First-principles data

DFT (r2SCAN) gives orthorhombic Nb3Fe10Ga7 [No. 71] a bulk modulus B_0 of 138 GPa.

DFT (r2SCAN) gives Y3SnAs2 [P-3m1] a bulk modulus B_0 of 72 GPa.

DFT (r2SCAN) gives rhombohedral Hf3CdB4 [No. 166] a bulk modulus B_0 of 172 GPa.

DFT (r2SCAN) predicts that W19MoSi4 [P4mm] has a bulk modulus B_0 of 298 GPa.

DFT (r2SCAN) predicts that cubic Ga8As7N [No. 216] has a bulk modulus B_0 of 77 GPa.

DFT (r2SCAN) gives rhombohedral LiMgHfNbO6 [No. 146] a bulk modulus B_0 of 125 GPa.

DFT (r2SCAN) gives monoclinic Ba2NiThO6 [No. 12] a bulk modulus B_0 of 112 GPa.

DFT (r2SCAN) predicts that YB4 [P4/mbm] has a bulk modulus B_0 of 184 GPa. When it is measured, the bulk modulus is 185 GPa (powder, high-pressure X-ray diffraction).

DFT (r2SCAN) predicts that monoclinic FeNb5O14 [No. 12] has a bulk modulus B_0 of 149 GPa.

DFT (r2SCAN) predicts that orthorhombic Be2AlO2N [No. 36] has a bulk modulus B_0 of 200 GPa.

r²SCAN+U predicts that monoclinic KBaFe3O6 [No. 4] has a bulk modulus B_0 of 61 GPa.

DFT (r2SCAN) predicts that rhombohedral Be4BC2N [No. 166] has a bulk modulus B_0 of 175 GPa.

DFT (r2SCAN) predicts that cubic Co4Ni8Zn3Ga [No. 221] has a bulk modulus B_0 of 188 GPa.

r²SCAN+rVV10 gives tetragonal indium(II) selenide [No. 87] a bulk modulus B_0 of 18 GPa. In the lab, InSe (R3m) shows a bulk modulus of 34.6 GPa (the Reuss average, a lower bound, from the elastic constants).

DFT (r2SCAN) predicts that tetragonal Fe9Be9AlSi8 [No. 107] has a bulk modulus B_0 of 211 GPa.

r²SCAN+rVV10 predicts that monoclinic Cs8MoAs14O4 [No. 5] has a bulk modulus B_0 of 12 GPa.

DFT (r2SCAN) predicts that rhombohedral U2IrZn3 [No. 166] has a bulk modulus B_0 of 112 GPa.

DFT (r2SCAN) predicts that tetragonal TaW2Mn4B4 [No. 139] has a bulk modulus B_0 of 282 GPa.

DFT (PBEsol) predicts that CoPd5Si3 [Amm2] has a bulk modulus B_0 of 192 GPa.

DFT (r2SCAN) predicts that monoclinic Ba2Cu5O10 [No. 10] has a bulk modulus B_0 of 46 GPa.

DFT (r2SCAN) predicts that tetragonal YFe2B2 [No. 139] has a bulk modulus B_0 of 140 GPa.

DFT (r2SCAN) gives orthorhombic LaMoO3 [No. 62] a bulk modulus B_0 of 182 GPa.

DFT (r2SCAN) gives tetragonal V3O4 [No. 139] a bulk modulus B_0 of 197 GPa.

DFT (r2SCAN) gives tetragonal Fe4Ni3PtSi16 [No. 123] a bulk modulus B_0 of 187 GPa.